Computed values

## orthorhombic Ni2GeNb (space group Pmmn), (1 0 0) face, 4.0 Å film
PET-MAD-S 1.6 (machine-learned potential) results
surface energy γ: 2.1 J/m^2

## monoclinic Hf2TiSnS8 (space group P2/m), freestanding sheet, 1 layer
PBE+D3(BJ) results
IP: 6.3 eV

## B4 magnesium selenide
r²SCAN results
a-axis length: 4.222 Å
unit cell dimension c: 6.813 Å
mass density: 3.261 g/cc
mean nearest-neighbour (NN) spacing: 2.574 Å
minimum atomic pair distance r_min: 2.574 Å
measured: a = 4.145, c = 6.723 Å (hexagonal); MgSe (phase not stated): density 4.21 g/cm³

## rhombohedral Fe2S3 (iron(III) sulfide) (space group R-3c), (0001) face, 6.9 Å film
PBE results
remark: doubtful
work function Φ: 4.4 eV

## cubic CoPd3 (space group Pm-3m), (1 1 1) face, 4.5 Å film
PBE results
work function Φ: 5.1 eV

## Bi2Te3 (bismuth telluride), Si at the Bi position in a sheet, 7.14% Si
PBE results
calculated largest gap near E_F: 0.481 eV
calculated energy gap between occupied and unoccupied states: 0.089 eV

## LaCu2Ge2 (space group I4/mmm)
PBE results
density of states within about 0.4 eV of the Fermi energy: 0.278 states/eV per atom

## monoclinic In4Al2N4AsP (space group Cm)
LDA results
calculated VBM–CBM gap: 0.0 eV

## RbC8 (space group P6/mmm), (10-10) surface, 17.2 Å film
PBE results
work function Φ: 2.8 eV

## monoclinic Os3Sn15O14 (space group Cm), neutral Cu in an interstitial position, 32-atom cell
r²SCAN results
largest displacement magnitude among host-lattice atoms: 0.245 Å

## rhombohedral Cd2NF (space group R-3m)
AM05 results
elastic Debye temperature θ_D: 288.8 K

## TiMoS4 (space group P-6m2), neutral Ti interstitial, 24-atom cell
PBE+D3(BJ) results
largest displacement magnitude among host-lattice atoms: 0.143 Å

## trigonal CeOS (space group P3m1)
PBE+D3(BJ) results
elastic stiffness coefficient c33: 58.92 GPa
elastic stiffness coefficient c44: 10.31 GPa

## rhombohedral Li2TaNbO6 (space group R-3)
r²SCAN+D3(BJ)-ATM results
formation energy per atom: -2.9 eV atom⁻¹

## hexagonal perovskite cesium magnesium chloride, (11-20) face, 7.4 Å film
AM05 results
remark: doubtful: it includes the strain energy of another functional's geometry
surface energy γ: 0.1 J/m^2

## trigonal SnSiGe2 (space group P3m1), (11-20) face, 6.2 Å film, hydrogen-capped
PBEsol results
nucleus-to-nucleus film thickness excluding hydrogen atoms: 4.284 Å
shortest distance between non-H atoms: 2.402 Å

## monoclinic MoTe2 (molybdenum ditelluride) (space group P21/m)
rev-vdW-DF2 results
remark: doubtful: it includes the strain energy of another functional's geometry
formation energy per atom: -0.2 eV atom⁻¹
measured: formation enthalpy -84 kJ/mol, or -0.2902 eV/atom (powder, 298.15 K, quoted from O'Hare and Hope)

## trigonal ScGaAlN3 (space group P3m1), (11-20) face, 8.1 Å film
PBEsol results
EA: 2.7 eV

## trigonal C2Si (space group P3m1), (11-20) face, 7.3 Å film
r²SCAN results
calculated VBM–CBM gap: 0.0 eV

## Pt2TeSSe2, freestanding sheet
PBEsol results
remark: doubtful
IP: 5.3 eV

## alpha-CuV2O6 (space group P-1), (100) surface, 6.7 Å film
vdW-DF-C09 results
remark: doubtful
largest on-site spin moment: 0.255 μB

## cubic Cu4OS (space group P-43m)
AM05 results
calculated VBM–CBM gap: 1.2 eV

## VCrCl6, freestanding sheet
PBEsol results
mean nearest-neighbour (NN) spacing: 2.331 Å
vertical height h between the lowest and highest atoms: 2.672 Å
a-axis length: 5.983 Å
Cr–neighbour distance averaged over the 6 closest atoms: 2.328 Å
V–neighbour distance averaged over the 6 closest atoms: 2.354 Å

## InAlN2 (space group P3m1), (11-20) surface, 6.6 Å film
HSE06@PBE results
calculated minimum direct band gap: 2.175 eV
measured: Al0.5In0.5N (alloy, wurtzite, P63mc): optical gap 2.56 eV (film, sputtered on sapphire, degenerate n-type 10^20-10^21 cm-3, Burstein-Moss shifted)